Simulation summary

fluorite-type SrCl2 [Fm-3m, No. 225] by DFT (PBE) -> calculated direct gap E_g,dir 5.471 eV [experiment: band gap 7.5 eV (Cl K and L2)]
KYS2 [R-3m, No. 166], (0001) plane strained biaxially by -1.5% by HSE06@PBE -> calculated direct gap E_g,dir 3.987 eV
wurtzite SiC, applied [0001]–[11-20] shear of +1.5% by GW (G0W0 from PBE) -> calculated direct gap E_g,dir 4.999 eV [experiment: unstrained SiC (cubic, F-43m): smallest direct gap 6.0 eV (300 K)]
AlAs by GW (G0W0 from PBE) -> calculated direct gap E_g,dir 2.959 eV [experiment: smallest direct gap 3.01 eV (300 K)]
YSeH [P-6m2, No. 187] by GW (G0W0 from PBE) -> calculated direct gap E_g,dir 2.990 eV
rutile-type ZnF2 by GW (G0W0 from PBEsol) -> calculated direct gap E_g,dir 7.128 eV [experiment: band gap 7.0 eV]
LaOCl [P4/nmm, No. 129], at 1.5 GPa by HSE06@PBE -> calculated direct gap E_g,dir 6.082 eV
SiSe2 [P3221, No. 154] by DFT (PBEsol) -> calculated direct gap E_g,dir 1.596 eV